Computed values

Ti2ZrNi4Sb4 (space group I-42m) (+1.5% shear strain between [100] and [001]) was studied in PBEsol, where its lowest Γ-point phonon frequency excluding acoustic modes (imaginary reported as negative) equals 102.3 1/cm.
CdO (space group R3m) was studied in r2SCAN+rVV10, where its cell volume per atom equals 16.1 Å³ per atom. Experimentally, CdO (Fm-3m) has a volume of 12.94 Å³/atom (diffraction).
Within HSE06@PBE, K4CdAs2 (space group R-3m) is found to have a theoretical bandgap energy of 1.20 eV.
Within PBEsol, Ag2CuSbO4 (space group P1) (remark: doubtful) is found to have a formation energy per atom of -0.56 eV/atom.
LaAu2GeSi (space group I4mm) was studied in SevenNet-l3i5 (machine-learned potential) (remark: without LO-TO splitting), where its highest phonon wavenumber at q = 0 (without LO–TO splitting) equals 295 1/cm.
TiNb (space group Fd-3m) was studied in AM05, where its cell volume per atom equals 17.1 Å³ per atom.
Sr3V2O6 (space group I4/mmm) was studied in PBEsol (remark: doubtful), where its arithmetic mean of the Voigt and Reuss shear moduli equals 78.54 GPa, its E_Hill equals 196.9 GPa, its elastic stiffness c11 equals 279.6 GPa, its elastic stiffness c12 equals 90.63 GPa, its elastic stiffness c13 equals 71.72 GPa and its elastic stiffness c33 equals 193.5 GPa.
Y3TiRu4 (space group P4/mmm) was studied in PET-OMat-S (machine-learned potential), where its lowest Γ-point phonon frequency excluding acoustic modes (imaginary reported as negative) equals 47.46 1/cm.
Within LDA, Cu2TlAlS4 (space group I-42m) (remark: doubtful: it includes the strain energy of another functional's geometry) is found to have a formation energy per atom of -0.62 eV/atom.
Within SevenNet-0 (machine-learned potential), Cd5MgS4Se2 (space group Pmm2) (remark: without LO-TO splitting) is found to have a highest phonon wavenumber at q = 0 (without LO–TO splitting) of 298 1/cm.
Within r2SCAN, Ca3AlGa2Si2TaO14 (space group C2) is found to have a formation energy per atom of -3.04 eV/atom.
Within PET-OMat-S (machine-learned potential), vacancy-ordered double perovskite Cs2PtBr6 is found to have a cell volume per atom of 37.5 Å³ per atom.